DFT results

Hf2InB (space group P63/mmc) by r2SCAN meta-GGA -> mean atomic volume 19 Å³ per atom
Al4TiO8 (space group C2/m) by r2SCAN meta-GGA -> mean atomic volume 10 Å³ per atom
ilmenite sodium bismuthate by r2SCAN meta-GGA -> mean atomic volume 14 Å³ per atom; vs expt.: volume 14.31 Å³/atom (diffraction)
TiV6Mo3 (space group P21/m) by r2SCAN meta-GGA -> mean atomic volume 14 Å³ per atom
CrPd5As (space group P4/mmm) by r2SCAN meta-GGA -> mean atomic volume 16 Å³ per atom
ZnWF6 (space group R-3) by r2SCAN meta-GGA -> mean atomic volume 13 Å³ per atom
SrCr2O7 (strontium dichromate) (space group P42/nmc) by r2SCAN meta-GGA -> mean atomic volume 15 Å³ per atom; vs expt.: volume 14.85 Å³/atom (diffraction)
CsIO3 (cesium iodate) (space group R3m) by r2SCAN meta-GGA -> mean atomic volume 21 Å³ per atom; vs expt.: volume 20.37 Å³/atom (296 K, diffraction)